Within DFT-HSE06, rhombohedral Ba6Lu2O18W3 (R-3m) is found to have a calculated minimum direct energy gap of 4.28 eV, a calculated density of 7.92 g/cm3 and an E_compound − E_competing phases of -21 meV per atom. A vanadium atom occupying an In lattice site in rhombohedral AsInSeZn (R3m) was studied in the study of a defect (r2SCAN+rVV10, against HSE06's band edges), where its E_f(defect) at E_F = (E_V + E_C)/2 for the most favorable chemical potentials equals 0.95 eV. Within DFT-r2SCAN, a (001) slab of monoclinic C4Ti5V (C2/m) is found to have a work function Φ of 3.26 eV. Within DFT-r2SCAN, Ba2Ce2O5 (Pbam) is found to have a ΔH_f of -3.23 eV atom⁻¹. Within vdW-DF3-opt2, BiCuO2 (P21/m) is found to have a calculated density of 7.76 g/cm3 and an E_compound − E_competing phases of 16 meV per atom. GeSiTe3 (P-31m) was studied in r2SCAN+rVV10, where its total magnetic moment per atom equals 0.00 μB per atom. Within r2SCAN+rVV10, In2Se5 (C2/m) is found to have a total magnetic moment per atom of 0.00 μB per atom. Within DFT-r2SCAN, a (10-12) slab of NiAs-type AsMn is found to have a work function Φ of 4.43 eV. A (001) slab of tetragonal NbO4Sr2 (I4/mmm) was studied in DFT-r2SCAN, where its r2SCAN-calculated energy of nondissociative adsorption of CH4 equals -0.16 eV. KZn4SbO7 (P63mc) was studied in DFT-r2SCAN, where its total magnetic moment per atom equals 0.00 μB per atom. The (110) surface of ZnNi2O4 (I41/a) was studied in DFT-r2SCAN, where its E_surf equals 1.21 J m⁻². Within r2SCAN+rVV10, the (001) surface of NbNi3 (Pmmn) (no spin) is found to have a work function Φ of 4.92 eV. monoclinic Ag2CdS2Se2Sn (C2) was studied in r2SCAN+rVV10, where its minimum site-exchange energy of two unlike atoms equals 0.18 eV. orthorhombic ErO3V was studied in r2SCAN+U, where its ΔH_f equals -3.33 eV atom⁻¹. The (100) surface of MgAl2SiN4 (Pmn21) was studied in DD-RSH-CAM, as a correction to r2SCAN (remark: from the mean of two faces 0.8 eV apart), where its DD-RSH-CAM ionization potential equals 7.27 eV and its DD-RSH-CAM electron affinity equals 0.68 eV. Within DFT-HSE06, orthorhombic O4SrY2 (Pnma) is found to have a calculated minimum direct energy gap of 5.31 eV and a calculated E_g (with SOC) of 5.31 eV. Measurements on it find a band gap of 6.1 eV (vacuum-ultraviolet reflectance).